Relaxed structures from a DFT study of Re on Y's site in YOF (R-3m)

They can include metastable forms and reference structures, such as a clean host or a free molecule. Learned potentials proposed many of the starting structures, and made any amorphous part.

A periodic cell (F22O22ReY21, charge +4), relaxed in r2SCAN with forces of up to 0.35 eV/Å left:
66
Lattice="7.5924 -6.5752 0 -7.5924 -2.1917 6.2998 -1.8981 -7.6711 -6.2998" pbc="T T T"
F -0.089 -8.751 -5.575
Y 3.687 -13.088 -4.795
Y 1.849 -9.869 -4.495
O 2.028 -14.157 -3.892
O 3.792 -11.118 -3.917
O -1.935 -7.616 -3.87
O 1.76 -7.623 -3.913
O -0.094 -10.897 -3.848
O 5.702 -9.758 -2.381
O -0.011 -13.203 -2.266
O 1.992 -9.868 -2.289
O -1.88 -9.422 -2.057
Re -1.899 -7.667 -2.013
O -3.427 -6.787 -1.998
O -0.36 -6.817 -2.041
Y 3.885 -10.84 -1.676
Y -5.758 -7.77 -1.685
Y -0.017 -4.276 -1.713
Y -3.954 -11.03 -1.629
Y 0.174 -11.039 -1.631
Y 1.997 -7.741 -1.64
F 1.728 -5.56 -0.869
F 2.075 -12.131 -0.831
F -1.924 -11.845 -0.827
F -7.583 -8.796 -0.691
F 3.852 -8.755 -0.661
F -0.011 -2.202 -0.709
F -5.761 -12.041 -0.644
F 0.286 -8.958 -0.559
F -4.026 -8.949 -0.584
F -1.853 -5.161 -0.607
F -1.873 -7.658 -0.033
F -1.907 -14.229 0.604
F 0.047 -11.209 0.7
F -5.763 -7.63 0.683
F 5.777 -7.625 0.685
F 3.667 -4.396 0.664
F 0.109 -4.33 0.713
F -3.858 -11.094 0.82
F 2.043 -7.56 0.76
F -3.797 -4.327 0.763
Y -7.544 -8.726 1.554
Y 0.007 -2.264 1.581
Y -1.899 -12.067 1.719
Y -3.863 -8.818 1.736
Y 0.056 -8.769 1.709
Y -5.662 -5.493 1.744
Y -1.909 -5.405 1.747
Y 3.828 -8.742 1.766
Y 1.88 -5.474 1.798
O -1.883 -9.779 2.156
O -3.738 -6.637 2.21
O -0.068 -6.573 2.218
O 1.89 -9.86 2.254
O -7.618 -6.736 2.404
O -1.779 -3.214 2.408
O -3.802 -8.802 3.997
O 0.001 -8.732 4.001
O -5.698 -5.467 3.965
O -1.972 -5.476 4.016
O -3.852 -2.221 3.975
Y -1.884 -9.801 4.476
Y -3.85 -6.601 4.505
Y -0.056 -6.552 4.503
Y -5.722 -3.291 4.513
F -1.961 -7.639 5.576

A periodic cell (F22O22ReY21, charge +2, atomic moments summing to 2 μB), relaxed in r2SCAN with forces of up to 0.13 eV/Å left:
66
Lattice="7.5924 -6.5752 0 -7.5924 -2.1917 6.2998 -1.8981 -7.6711 -6.2998" pbc="T T T"
F -0.034 -8.784 -5.599
Y 3.764 -13.14 -4.661
Y -1.89 -9.879 -4.627
Y 1.877 -9.874 -4.531
O -1.917 -7.647 -3.98
O 1.826 -7.629 -3.956
O 1.981 -14.18 -3.92
O 3.79 -11.072 -3.948
O -0.056 -10.922 -3.893
O 5.692 -9.784 -2.359
O -0.01 -13.185 -2.268
O 1.965 -9.868 -2.312
O -1.889 -9.528 -2.169
O -0.277 -6.763 -2.157
O -3.512 -6.74 -2.127
Re -1.898 -7.671 -1.967
Y 5.698 -7.627 -1.784
Y -3.884 -10.984 -1.681
Y 0.096 -10.982 -1.669
Y 3.858 -10.905 -1.7
Y -5.722 -7.737 -1.688
Y 1.944 -7.719 -1.684
Y -0.022 -4.322 -1.697
F 2.003 -12.089 -0.804
F -1.922 -11.913 -0.803
F 1.786 -5.531 -0.826
F -5.708 -12.029 -0.675
F -7.571 -8.793 -0.665
F 3.805 -8.782 -0.684
F -0.016 -2.205 -0.69
F -4.035 -8.937 -0.589
F 0.272 -8.936 -0.57
F -1.871 -5.182 -0.606
F -1.886 -7.664 0.152
F -1.885 -14.2 0.627
F 0.022 -11.156 0.699
F 5.709 -7.667 0.673
F -5.756 -7.613 0.699
F 2.011 -7.574 0.741
F 3.697 -4.384 0.674
F 0.096 -4.34 0.725
F -3.82 -11.068 0.79
F -3.825 -4.349 0.753
Y -1.897 -12.065 1.729
Y -7.582 -8.755 1.657
Y -3.827 -8.789 1.714
Y 0.019 -8.755 1.699
Y 3.803 -8.751 1.747
Y -1.904 -5.441 1.72
Y -5.685 -5.492 1.756
Y 1.892 -5.47 1.785
O -1.885 -9.797 2.202
O -3.752 -6.618 2.243
O -0.051 -6.578 2.244
O 1.866 -9.853 2.264
O -7.602 -6.68 2.392
O -1.824 -3.252 2.36
O -3.797 -8.789 4.006
O -0.008 -8.738 4.014
O -5.69 -5.467 3.989
O -1.941 -5.477 4.012
O -3.845 -2.213 3.965
Y -3.82 -6.591 4.536
Y -0.038 -6.556 4.534
Y -5.721 -3.285 4.536
F -1.932 -7.647 5.636

A periodic cell (F22O22ReY21, atomic moments summing to 1.9 μB), relaxed in r2SCAN with forces of up to 0.37 eV/Å left:
66
Lattice="7.5924 -6.5752 0 -7.5924 -2.1917 6.2998 -1.8981 -7.6711 -6.2998" pbc="T T T"
F -0.03 -8.771 -5.616
Y -1.87 -9.969 -4.655
Y 3.71 -13.102 -4.551
Y 1.898 -9.841 -4.537
O 0.012 -11.003 -3.988
O 3.803 -10.916 -4.042
O -1.929 -7.636 -3.985
O -4.007 -6.46 -2.39
O 0.032 -13.182 -2.278
O 1.947 -9.867 -2.262
O 5.716 -9.839 -2.324
Re -1.251 -8.05 -2.305
O -1.895 -9.85 -2.243
O -0.005 -6.6 -2.232
Y -5.63 -7.691 -1.752
Y -3.842 -10.96 -1.697
Y 0.092 -11.034 -1.728
Y 3.845 -11.014 -1.726
Y 2.005 -7.693 -1.746
Y 5.7 -7.658 -1.739
Y -0.038 -4.365 -1.712
F -5.705 -12.034 -0.662
F -1.875 -12.047 -0.724
F -7.568 -8.793 -0.677
F -0.092 -8.749 -0.68
F 3.843 -8.737 -0.674
F 1.9 -5.513 -0.72
F -0.009 -2.214 -0.678
F 1.879 -12.025 -0.626
F -3.968 -8.87 -0.62
F -1.884 -5.27 -0.591
F 1.858 -7.716 0.632
F -1.879 -14.281 0.686
F -3.765 -10.998 0.69
F -0.013 -10.957 0.687
F 5.768 -7.658 0.708
F -5.719 -7.623 0.683
F -3.827 -4.363 0.729
F 0.08 -4.385 0.69
F 3.776 -4.375 0.692
F -1.896 -7.645 0.844
Y -7.49 -8.733 1.622
Y -1.896 -12.055 1.728
Y 3.809 -8.796 1.721
Y -3.736 -8.737 1.676
Y -0.032 -8.744 1.745
Y -1.914 -5.512 1.718
Y 1.903 -5.524 1.737
Y -5.706 -5.462 1.753
O 3.764 -6.633 2.229
O -1.89 -9.876 2.297
O 1.871 -9.851 2.292
O -5.656 -9.826 2.266
O -7.585 -6.627 2.319
O -3.834 -6.554 2.31
O 0.017 -6.556 2.319
O -1.837 -3.289 2.303
O -3.769 -8.763 3.994
O -0.005 -8.754 4.024
O -5.719 -5.465 4.033
O -1.92 -5.479 4.023
O -3.805 -2.236 3.964
Y -5.698 -3.281 4.54
Y -3.81 -6.572 4.562
Y -0.012 -6.559 4.573
F -1.918 -7.658 5.617

A periodic cell (F22O22ReY21, atomic moments summing to 3.8 μB), relaxed in r2SCAN:
66
Lattice="7.5924 -6.5752 0 -7.5924 -2.1917 6.2998 -1.8981 -7.6711 -6.2998" pbc="T T T"
F -0.009 -8.78 -5.614
Y -1.905 -9.95 -4.638
Y 3.771 -13.137 -4.54
Y 1.904 -9.858 -4.546
O 0.004 -10.97 -3.983
O 3.795 -10.952 -4.007
O -1.858 -7.685 -4.032
O 1.908 -7.653 -4.02
O 0.037 -13.173 -2.285
O -5.703 -9.892 -2.327
O -1.927 -9.892 -2.301
O 1.902 -9.852 -2.26
O 5.7 -9.844 -2.316
O -3.827 -6.56 -2.335
O 0.013 -6.544 -2.305
Re -1.401 -7.961 -2.144
Y -3.837 -10.965 -1.723
Y 0.051 -11.03 -1.722
Y 3.843 -11.022 -1.725
Y -5.609 -7.692 -1.747
Y 1.98 -7.667 -1.742
Y 5.695 -7.661 -1.739
Y -0.031 -4.362 -1.729
F -1.879 -12.058 -0.708
F 1.9 -12.053 -0.676
F -5.703 -12.048 -0.672
F -7.569 -8.78 -0.682
F 3.826 -8.745 -0.682
F 1.91 -5.498 -0.706
F -0.012 -2.201 -0.685
F -3.93 -8.876 -0.62
F -0.096 -8.728 -0.649
F -1.874 -5.305 -0.607
F 1.875 -7.696 0.65
F -1.888 -14.271 0.687
F -3.779 -11.011 0.7
F 0 -10.944 0.67
F 5.74 -7.664 0.698
F -5.706 -7.631 0.686
F -3.84 -4.37 0.702
F 0.074 -4.381 0.69
F 3.792 -4.38 0.702
F -1.907 -7.654 0.808
Y -7.52 -8.715 1.646
Y -1.905 -12.05 1.731
Y 3.795 -8.787 1.721
Y -3.755 -8.743 1.687
Y -5.699 -5.456 1.746
Y -1.911 -5.514 1.711
Y 1.913 -5.503 1.739
Y -0.029 -8.744 1.752
O -1.895 -9.874 2.295
O 1.874 -9.847 2.295
O -7.591 -6.577 2.288
O -3.826 -6.559 2.306
O 0.021 -6.556 2.31
O 3.795 -6.605 2.26
O -1.884 -3.304 2.274
O -3.78 -8.763 3.995
O -0.007 -8.756 4.024
O -5.711 -5.466 4.023
O -1.907 -5.484 4.015
Y -3.803 -6.568 4.562
Y -0.004 -6.565 4.566
Y -5.696 -3.281 4.553
F -1.912 -7.663 5.619

A periodic cell (F22O22ReY21, charge -2, atomic moments summing to 1.9 μB), relaxed in r2SCAN with forces of up to 0.10 eV/Å left:
66
Lattice="7.5924 -6.5752 0 -7.5924 -2.1917 6.2998 -1.8981 -7.6711 -6.2998" pbc="T T T"
F 0.004 -8.784 -5.671
Y -1.862 -9.848 -4.575
Y 3.736 -13.118 -4.519
Y 1.871 -9.831 -4.522
O -1.978 -7.6 -4.102
O 0.035 -11.021 -4.023
O 3.804 -10.919 -4.034
O -4.036 -6.457 -2.356
O 0.002 -13.159 -2.281
O -1.957 -9.959 -2.281
O 1.986 -9.899 -2.261
O 5.689 -9.821 -2.309
Re -1.095 -8.147 -2.323
O 0.039 -6.48 -2.291
Y 0.047 -10.934 -1.753
Y 1.876 -7.715 -1.771
Y 3.835 -11.011 -1.722
Y -3.847 -10.936 -1.724
Y -5.674 -7.67 -1.732
Y 5.657 -7.649 -1.725
Y -0.054 -4.359 -1.711
F -1.897 -12.055 -0.7
F -5.711 -12.044 -0.683
F -7.609 -8.781 -0.675
F 3.795 -8.739 -0.676
F 1.899 -5.478 -0.681
F -0.031 -2.171 -0.674
F 1.833 -12.019 -0.611
F -3.995 -8.855 -0.614
F -1.899 -5.268 -0.582
F -0.05 -8.778 -0.544
F -1.901 -14.222 0.658
F -3.776 -10.996 0.676
F -0.047 -10.951 0.712
F 1.859 -7.685 0.662
F 5.674 -7.665 0.674
F -5.75 -7.619 0.704
F -3.867 -4.362 0.715
F 0.049 -4.355 0.711
F 3.789 -4.372 0.678
F -1.922 -7.625 0.878
Y -1.917 -12.044 1.727
Y -7.583 -8.786 1.704
Y 3.775 -8.778 1.718
Y -3.775 -8.722 1.685
Y -5.748 -5.464 1.748
Y -1.923 -5.477 1.718
Y 1.892 -5.499 1.735
Y -0.06 -8.73 1.76
O -5.634 -9.834 2.238
O -1.923 -9.86 2.308
O 1.841 -9.847 2.297
O -7.624 -6.571 2.305
O 3.75 -6.619 2.255
O -3.857 -6.53 2.313
O 0.001 -6.541 2.32
O -1.916 -3.277 2.277
O -3.809 -8.746 3.999
O -0.033 -8.741 4.032
O -5.734 -5.457 4.036
O -1.925 -5.473 4.015
O -3.845 -2.216 3.972
Y -3.827 -6.567 4.568
Y -0.015 -6.537 4.58
Y -5.725 -3.273 4.552
F -1.927 -7.65 5.61

A periodic cell (F22O22ReY21, charge -4), relaxed in r2SCAN with forces of up to 0.56 eV/Å left:
66
Lattice="7.5924 -6.5752 0 -7.5924 -2.1917 6.2998 -1.8981 -7.6711 -6.2998" pbc="T T T"
F 0.073 -8.777 -5.651
Y 1.946 -9.872 -4.577
Y 3.827 -13.224 -4.482
Y -1.946 -9.827 -4.499
O -1.775 -7.634 -4.138
O 0.093 -10.946 -4.024
O 3.841 -10.906 -4.013
O 1.958 -7.7 -4.023
Re -2.839 -8.218 -2.383
O -0.019 -13.135 -2.287
O -1.77 -10.066 -2.286
O 1.95 -9.851 -2.307
O 5.718 -9.818 -2.299
O -3.907 -6.376 -2.25
O 0.239 -6.442 -2.343
Y -3.785 -10.85 -1.79
Y -5.606 -7.72 -1.769
Y 0.063 -10.955 -1.737
Y 3.836 -10.92 -1.709
Y 1.875 -7.671 -1.711
Y 5.7 -7.656 -1.734
Y -0.015 -4.414 -1.711
F -5.665 -12.074 -0.69
F -7.611 -8.761 -0.674
F 3.806 -8.747 -0.665
F -0.019 -2.168 -0.673
F -1.909 -12.098 -0.649
F 1.847 -12.03 -0.611
F 0.166 -8.842 -0.622
F 1.972 -5.442 -0.623
F -1.881 -5.289 -0.607
F -3.888 -8.788 -0.524
F 5.668 -7.682 0.603
F -1.87 -14.224 0.684
F -3.762 -10.954 0.675
F -0.043 -10.963 0.706
F 1.915 -7.654 0.69
F -5.708 -7.645 0.73
F -3.871 -4.379 0.695
F 0.062 -4.377 0.693
F 3.856 -4.36 0.675
F -1.903 -7.688 0.84
Y -1.901 -12.052 1.722
Y -0.004 -8.742 1.685
Y -1.9 -5.533 1.698
Y -5.71 -5.449 1.748
Y 1.897 -5.436 1.749
Y -3.774 -8.751 1.763
Y -7.546 -8.749 1.784
Y 3.89 -8.705 1.822
O 3.686 -6.533 2.235
O -1.939 -3.424 2.207
O -1.901 -9.866 2.306
O 1.857 -9.859 2.286
O -3.837 -6.558 2.316
O 0.03 -6.572 2.289
O -7.607 -6.522 2.291
O -3.78 -8.748 4.032
O -0.019 -8.749 4.001
O -5.699 -5.478 4.038
O -1.886 -5.533 3.988
O -3.937 -2.274 4.03
Y -3.773 -6.55 4.587
Y 0.015 -6.546 4.574
Y -5.746 -3.293 4.58
F -1.875 -7.674 5.621

A periodic cell (F22O22ReY21, charge -3, atomic moments summing to 1 μB), relaxed in r2SCAN with forces of up to 0.38 eV/Å left:
66
Lattice="7.5924 -6.5752 0 -7.5924 -2.1917 6.2998 -1.8981 -7.6711 -6.2998" pbc="T T T"
F 0.07 -8.78 -5.653
Y 1.942 -9.874 -4.567
Y 3.822 -13.215 -4.51
Y -1.944 -9.827 -4.516
O -1.767 -7.617 -4.159
O 0.064 -10.934 -4.002
O 3.84 -10.934 -4.008
O 1.966 -7.704 -4.027
Re -2.761 -8.176 -2.416
O 0.25 -6.442 -2.35
O -0.004 -13.137 -2.272
O -1.832 -10.023 -2.258
O 1.946 -9.866 -2.306
O 5.711 -9.83 -2.305
O -3.89 -6.447 -2.237
Y -3.823 -10.916 -1.781
Y -5.669 -7.718 -1.758
Y 0.049 -10.94 -1.723
Y 3.836 -10.936 -1.713
Y 1.882 -7.674 -1.715
Y 5.694 -7.665 -1.737
Y -0.015 -4.417 -1.714
F -5.668 -12.081 -0.692
F -1.91 -12.084 -0.671
F -7.6 -8.757 -0.685
F 3.805 -8.767 -0.668
F -0.024 -2.165 -0.668
F 1.853 -12.042 -0.637
F -3.802 -8.756 -0.562
F 0.174 -8.845 -0.619
F 1.968 -5.438 -0.615
F -1.883 -5.28 -0.6
F 5.652 -7.68 0.619
F -1.872 -14.218 0.67
F -3.771 -10.961 0.658
F -0.033 -10.966 0.705
F -5.689 -7.657 0.701
F 1.921 -7.645 0.696
F -3.873 -4.38 0.696
F 0.053 -4.365 0.71
F 3.841 -4.368 0.696
F -1.888 -7.672 0.865
Y -1.898 -12.055 1.719
Y -3.762 -8.752 1.749
Y -0.007 -8.737 1.688
Y -5.707 -5.45 1.745
Y -1.904 -5.523 1.697
Y -7.519 -8.74 1.779
Y 3.844 -8.726 1.793
Y 1.896 -5.436 1.754
O -1.953 -3.391 2.238
O -1.897 -9.872 2.302
O 1.868 -9.853 2.293
O -3.836 -6.56 2.318
O 0.031 -6.558 2.303
O 3.702 -6.554 2.273
O -7.6 -6.525 2.282
O -3.778 -8.751 4.027
O -0.02 -8.751 4.005
O -5.705 -5.471 4.035
O -1.896 -5.51 4
O -3.903 -2.255 4.045
Y -3.792 -6.562 4.583
Y 0.007 -6.55 4.577
Y -5.748 -3.294 4.582
F -1.884 -7.669 5.622

A periodic cell (F22O22ReY21, charge -1, atomic moments summing to 2.9 μB), relaxed in r2SCAN with forces of up to 0.13 eV/Å left:
66
Lattice="7.5924 -6.5752 0 -7.5924 -2.1917 6.2998 -1.8981 -7.6711 -6.2998" pbc="T T T"
F -0.001 -8.785 -5.632
Y -1.875 -9.928 -4.604
Y 3.76 -13.131 -4.522
Y 1.901 -9.85 -4.537
O 0.032 -11.015 -4.011
O 3.816 -10.928 -4.034
O -1.898 -7.661 -4.028
O -4 -6.468 -2.366
O 0.025 -13.177 -2.286
O -1.939 -9.953 -2.287
O 1.955 -9.875 -2.266
O 5.706 -9.832 -2.317
O 0.055 -6.5 -2.286
Re -1.181 -8.09 -2.244
Y 0.059 -11.003 -1.753
Y 1.958 -7.683 -1.772
Y -3.835 -10.956 -1.721
Y 3.838 -11.01 -1.728
Y -5.642 -7.688 -1.741
Y 5.688 -7.659 -1.733
Y -0.037 -4.361 -1.719
F -5.702 -12.051 -0.671
F -1.873 -12.078 -0.701
F -7.578 -8.789 -0.672
F 3.825 -8.735 -0.679
F 1.927 -5.492 -0.691
F -0.011 -2.194 -0.674
F 1.854 -12.03 -0.63
F -3.973 -8.868 -0.618
F -0.046 -8.769 -0.619
F -1.887 -5.269 -0.591
F 1.868 -7.703 0.645
F -1.884 -14.272 0.682
F -3.761 -11.004 0.678
F -0.022 -10.943 0.689
F 5.734 -7.666 0.694
F -5.725 -7.624 0.697
F -3.853 -4.367 0.707
F 0.073 -4.378 0.697
F 3.811 -4.384 0.694
F -1.896 -7.646 0.844
Y -1.899 -12.048 1.725
Y 3.793 -8.793 1.716
Y -7.528 -8.748 1.682
Y -3.748 -8.734 1.675
Y -5.717 -5.462 1.744
Y -1.909 -5.504 1.709
Y 1.914 -5.517 1.73
Y -0.033 -8.744 1.757
O -5.636 -9.838 2.249
O 3.776 -6.631 2.244
O -1.898 -9.868 2.302
O 1.864 -9.852 2.298
O -7.598 -6.578 2.293
O 0.02 -6.556 2.316
O -3.832 -6.547 2.306
O -1.888 -3.299 2.268
O -3.78 -8.755 3.992
O -0.009 -8.755 4.027
O -5.713 -5.465 4.029
O -1.909 -5.483 4.014
O -3.816 -2.232 3.967
Y -3.805 -6.57 4.565
Y -0.004 -6.558 4.575
Y -5.701 -3.283 4.555
F -1.91 -7.663 5.612

A periodic cell (F22O22ReY21, charge +1, atomic moments summing to 1 μB), relaxed in r2SCAN with forces of up to 0.15 eV/Å left:
66
Lattice="7.5924 -6.5752 0 -7.5924 -2.1917 6.2998 -1.8981 -7.6711 -6.2998" pbc="T T T"
F -0.014 -8.795 -5.603
Y 3.788 -13.159 -4.608
Y -1.894 -9.851 -4.583
Y 1.887 -9.871 -4.543
O -1.909 -7.643 -4.026
O 1.854 -7.634 -3.974
O 1.955 -14.192 -3.937
O 3.791 -11.061 -3.946
O -0.041 -10.935 -3.921
O -0.013 -13.17 -2.268
O 1.947 -9.863 -2.317
O 5.685 -9.795 -2.339
O -1.897 -9.565 -2.242
O -0.185 -6.77 -2.154
O -3.607 -6.749 -2.137
Re -1.9 -7.605 -1.92
Y 5.697 -7.633 -1.762
Y -3.837 -10.944 -1.711
Y 0.04 -10.941 -1.69
Y 3.833 -10.931 -1.704
Y -5.714 -7.719 -1.686
Y 1.925 -7.709 -1.693
Y -0.02 -4.345 -1.69
F 1.962 -12.061 -0.778
F -1.923 -11.935 -0.785
F 1.821 -5.506 -0.79
F -5.686 -12.022 -0.684
F -7.576 -8.792 -0.654
F 3.793 -8.794 -0.68
F -1.884 -5.245 -0.655
F -0.014 -2.205 -0.693
F -4.03 -8.936 -0.574
F 0.246 -8.936 -0.559
F -1.895 -7.626 0.3
F -1.878 -14.181 0.641
F 0.003 -11.138 0.713
F 5.691 -7.672 0.673
F -5.757 -7.605 0.705
F 1.991 -7.584 0.731
F -3.824 -4.369 0.74
F 0.068 -4.356 0.719
F 3.717 -4.373 0.678
F -3.801 -11.065 0.789
Y -1.898 -12.064 1.744
Y -7.595 -8.769 1.703
Y -3.81 -8.775 1.712
Y 3.797 -8.754 1.744
Y 0.002 -8.749 1.701
Y -1.902 -5.467 1.708
Y -5.695 -5.491 1.757
Y 1.896 -5.466 1.779
O -1.887 -9.806 2.231
O 1.864 -9.852 2.268
O -3.767 -6.606 2.266
O -0.035 -6.578 2.262
O -1.851 -3.267 2.331
O -7.602 -6.666 2.398
O -3.793 -8.78 4.018
O -0.007 -8.741 4.021
O -5.689 -5.465 3.999
O -1.923 -5.473 4.004
O -3.837 -2.204 3.967
Y -0.03 -6.554 4.549
Y -5.714 -3.282 4.547
Y -3.805 -6.578 4.551
F -1.918 -7.643 5.651

A periodic cell (F22O22ReY21, charge +1, atomic moments summing to 2.9 μB), relaxed in r2SCAN with forces of up to 0.11 eV/Å left:
66
Lattice="7.5924 -6.5752 0 -7.5924 -2.1917 6.2998 -1.8981 -7.6711 -6.2998" pbc="T T T"
F -0.05 -8.755 -5.557
Y 3.734 -13.141 -4.588
Y 1.889 -9.864 -4.558
Y -1.903 -9.812 -4.548
O 1.912 -7.654 -4.012
O 3.793 -11.046 -3.949
O -0.081 -10.934 -3.944
O -1.913 -7.524 -3.931
O -0.023 -13.16 -2.275
O 1.94 -9.876 -2.342
O 5.693 -9.826 -2.296
O -1.893 -9.484 -2.224
O -3.771 -6.755 -2.18
O -0.022 -6.784 -2.204
Re -1.899 -7.506 -1.915
Y 3.801 -10.958 -1.722
Y -3.845 -10.912 -1.689
Y 0.024 -10.923 -1.696
Y -5.739 -7.717 -1.698
Y 1.943 -7.72 -1.698
Y 5.705 -7.646 -1.75
Y 0.017 -4.363 -1.701
F -1.88 -5.521 -0.897
F -1.918 -11.903 -0.825
F -5.71 -11.996 -0.672
F 1.925 -12.013 -0.721
F 3.805 -8.796 -0.667
F 1.851 -5.47 -0.716
F 0.013 -2.204 -0.677
F -7.591 -8.799 -0.649
F -4.105 -8.964 -0.533
F 0.31 -8.975 -0.533
F -1.894 -7.707 0.251
F -1.876 -14.16 0.634
F -0.027 -11.131 0.736
F 5.731 -7.651 0.707
F -5.762 -7.59 0.709
F 1.969 -7.594 0.732
F -3.714 -4.393 0.69
F -0.056 -4.371 0.686
F 3.735 -4.352 0.692
F -3.77 -11.095 0.77
Y -7.541 -8.758 1.721
Y -3.791 -8.78 1.713
Y 0.011 -8.769 1.702
Y 3.793 -8.749 1.736
Y -5.691 -5.494 1.74
Y -1.893 -12.075 1.767
Y 1.87 -5.47 1.764
Y -1.898 -5.442 1.766
O 1.887 -9.872 2.25
O -1.885 -9.818 2.257
O -3.752 -6.605 2.263
O -0.052 -6.587 2.262
O 3.797 -6.538 2.318
O -7.588 -6.65 2.395
O -1.84 -3.247 2.364
O -3.782 -8.772 4.029
O 0.002 -8.749 4.017
O -5.678 -5.475 3.994
O -1.927 -5.464 4.016
O -3.852 -2.202 3.954
Y -5.713 -3.286 4.545
Y -3.801 -6.585 4.558
Y -0.02 -6.558 4.564
F -1.913 -7.65 5.655

A periodic cell (F22O22ReY21, charge +3, atomic moments summing to 1 μB), relaxed in r2SCAN with forces of up to 0.27 eV/Å left:
66
Lattice="7.5924 -6.5752 0 -7.5924 -2.1917 6.2998 -1.8981 -7.6711 -6.2998" pbc="T T T"
F -0.067 -8.768 -5.576
Y 3.724 -13.115 -4.755
Y -1.89 -9.898 -4.664
Y 1.866 -9.875 -4.517
O 2.021 -14.162 -3.887
O 3.794 -11.109 -3.923
O -0.068 -10.914 -3.874
O -1.962 -7.628 -3.932
O 1.805 -7.631 -3.948
O 5.696 -9.769 -2.37
O -0.013 -13.197 -2.264
O 1.98 -9.864 -2.308
O -1.82 -9.459 -2.121
O -0.314 -6.822 -2.147
Re -1.938 -7.664 -1.991
O -3.452 -6.75 -1.994
Y 5.7 -7.618 -1.807
Y -3.921 -11.01 -1.655
Y 0.137 -11.003 -1.65
Y 3.869 -10.853 -1.682
Y -5.763 -7.761 -1.671
Y 1.954 -7.723 -1.67
Y -0.021 -4.309 -1.705
F 1.758 -5.54 -0.851
F 2.043 -12.109 -0.821
F -1.925 -11.876 -0.83
F -5.739 -12.033 -0.66
F -7.585 -8.8 -0.664
F 3.817 -8.765 -0.675
F -0.014 -2.208 -0.694
F -4.021 -8.944 -0.599
F -1.856 -5.166 -0.601
F 0.324 -8.963 -0.539
F -1.852 -7.68 0.046
F -1.901 -14.207 0.609
F 0.031 -11.197 0.694
F 5.729 -7.654 0.663
F -5.766 -7.625 0.694
F 3.686 -4.395 0.662
F 0.105 -4.33 0.727
F -3.834 -11.092 0.799
F 2.039 -7.551 0.76
F -3.81 -4.332 0.76
Y -7.576 -8.749 1.636
Y -1.895 -12.069 1.723
Y -3.843 -8.807 1.72
Y 0.035 -8.756 1.706
Y -5.678 -5.493 1.747
Y -1.904 -5.417 1.733
Y 3.812 -8.741 1.759
Y 1.888 -5.466 1.795
O -1.882 -9.791 2.177
O -3.743 -6.628 2.217
O -0.06 -6.57 2.235
O 1.874 -9.855 2.26
O -7.611 -6.702 2.398
O -1.803 -3.227 2.39
O -3.803 -8.796 3.996
O -0.007 -8.733 4.01
O -5.696 -5.468 3.973
O -1.963 -5.475 4.013
O -3.857 -2.219 3.973
Y -3.841 -6.6 4.512
Y -0.051 -6.55 4.519
Y -5.731 -3.292 4.527
F -1.95 -7.642 5.597

A periodic cell (F22O22ReY21, charge +4), relaxed in r2SCAN with forces of up to 0.33 eV/Å left:
66
Lattice="7.5924 -6.5752 0 -7.5924 -2.1917 6.2998 -1.8981 -7.6711 -6.2998" pbc="T T T"
F -0.116 -8.732 -5.553
Y 3.675 -13.076 -4.781
Y 1.827 -9.853 -4.512
O 1.992 -14.148 -3.915
O 3.782 -11.106 -3.909
O -0.14 -10.895 -3.863
O 1.776 -7.612 -3.937
O -1.948 -7.504 -3.836
O -0.02 -13.192 -2.268
O 1.968 -9.86 -2.313
O 5.693 -9.767 -2.338
O -0.276 -6.848 -2.067
O -1.904 -9.29 -2.018
Re -1.909 -7.547 -1.965
O -3.532 -6.828 -2.003
Y 3.849 -10.842 -1.692
Y -5.774 -7.765 -1.69
Y -0.007 -4.271 -1.721
Y -3.97 -11.006 -1.621
Y 0.143 -11.024 -1.635
Y 1.979 -7.732 -1.648
F -1.938 -11.802 -0.877
F -1.87 -5.447 -0.85
F 2.042 -12.089 -0.809
F 1.739 -5.523 -0.826
F -7.598 -8.797 -0.688
F 3.824 -8.751 -0.664
F -0.004 -2.19 -0.705
F -5.788 -12.01 -0.65
F -4.109 -8.982 -0.54
F 0.312 -8.983 -0.537
F -1.881 -7.711 0.035
F -1.916 -14.19 0.591
F 0.013 -11.223 0.698
F -5.788 -7.594 0.677
F 5.771 -7.614 0.689
F 3.66 -4.359 0.672
F -3.706 -4.333 0.714
F -0.027 -4.328 0.68
F -3.855 -11.117 0.822
F 2.019 -7.548 0.754
Y -7.55 -8.718 1.563
Y -0.018 -2.237 1.585
Y -1.911 -12.065 1.738
Y -3.859 -8.808 1.733
Y 0.033 -8.762 1.703
Y -5.673 -5.49 1.731
Y 3.813 -8.726 1.752
Y 1.861 -5.464 1.788
Y -1.918 -5.402 1.779
O 1.891 -9.862 2.223
O -1.894 -9.791 2.181
O -3.75 -6.625 2.214
O -0.078 -6.562 2.223
O -7.629 -6.718 2.407
O -1.789 -3.194 2.432
O -3.814 -8.792 4.004
O -0.009 -8.722 3.994
O -5.705 -5.459 3.955
O -1.988 -5.468 4.015
O -3.878 -2.208 3.955
Y -1.893 -9.793 4.487
Y -3.866 -6.599 4.51
Y -0.061 -6.542 4.512
Y -5.741 -3.282 4.5
F -1.97 -7.63 5.584
